Compound & Symmetry & Functional & Result & observed \\
\hline
Ba$_3$Pt$_2$Sb$_2$ & R$\bar{3}$m & r2SCAN+rVV10 & solar absorptivity of a planar surface 59 %; plasmonic FOM (−Re ε/Im ε) at 1064 nm 0.00; R(1064 nm) 50 %; T$_{vis}$ (daylight, 10 nm thick film) 55 %; reflectance difference between polarizations at 1064 nm 27 points; intermediate principal plasma energy normalized to the largest 1 & - \\
LiIn$_2$AlF$_6$ & Fm$\bar{3}$m & DFT-HSE06 & computed band-gap energy 3.92 eV & - \\
CsTaP2O8 & P-3, #147 & r2SCAN+rVV10 & total magnetic moment per atom 0.00 μB/atom & - \\
phosgenite-type Pb$_2$(CO$_3$)Br$_2$ & - & r2SCAN+rVV10 & volume 19.6 Å³/atom & volume = 19.67 Å³/atom (diffraction) \\